DFT results

## HfTaC2 (P2/m), +3.6% strain applied along the [100] axis
PBE results
mean atomic volume: 12.1 Å³/atom

## Ga2AlNSb2 (I-4m2)
PBE results
mean atomic volume: 22.9 Å³/atom

## CdZnGeO4 (Pmc2_1), P = 4 GPa
PBE results
mean atomic volume: 10.8 Å³/atom

## wurtzite AlN (P63mc), +0.8% biaxial strain in the (11-20) plane
PBE+D3 results
mean atomic volume: 10.7 Å³/atom
observed: unstrained AlN (P63mc): volume 10.43 Å³/atom (diffraction)

## Fe5CoPtMn (P4/mmm)
PBEsol results
remark: doubtful
mean atomic volume: 11.4 Å³/atom

## V3Re7 (P3m1)
MACE-MPA-0 (machine-learned potential) results
mean atomic volume: 14.8 Å³/atom

## In2GaAlN4 (Pm), +2% uniaxial strain along [001]
PET-MAD-S 1.6 (machine-learned potential) results
mean atomic volume: 13.3 Å³/atom

## Co3Pd (C2/m), (001) biaxial strain, ε = -0.75%
MACE-MPA-0 (machine-learned potential) results
mean atomic volume: 12.1 Å³/atom